Compound; Space group; Case; Functional; Result; experiment
fcc Nb; -; -; DFT-PBEsol; "N(E_F) 1.464 states/eV per atom; mean Fermi velocity ⟨v_F⟩ 5.247 10⁵ m/s"; -
ErNiGe; No. 62; -; DFT-PBE; "unit-cell parameter a 6.842 Å; lattice parameter b 4.210 Å; c-axis lattice parameter 7.230 Å"; -
3C-SiC; F-43m; +2% uniaxial strain along [001]; Tersoff (force field); mean atomic volume 10.2 A^3/atom; unstrained SiC (F-43m): volume 10.35 Å³/atom (diffraction)
Rb2AgCrF6; No. 225; -; DFT-PBE; mean atomic volume 16.8 A^3/atom; -
Si6C5Ge; No. 8; +2.4% (001) biaxial strain, out-of-plane dimension fixed; PET-OMAD-S (machine-learned potential); "strain-induced change in total energy 17.90 meV per atom; mean in-plane stress (negative in compression) 9.709 GPa"; -
Ti2NbVS8; No. 47; applied [010]–[100] shear of +1.5%; SCAN; "DOS within ~0.4 eV of E_F 0.370 states/eV per atom; near-E_F spin polarization 51.13 %; largest on-site spin moment 1.428 Bohr magnetons"; -
ordered Zr0.5Ti0.5N; No. 166; -; DFT-PBE; mean atomic volume 10.9 A^3/atom; -
ordered Sc0.75Ga0.25N; No. 166; -2.4% (0001) biaxial strain; DFT-PBEsol; mean atomic volume 10.4 A^3/atom; -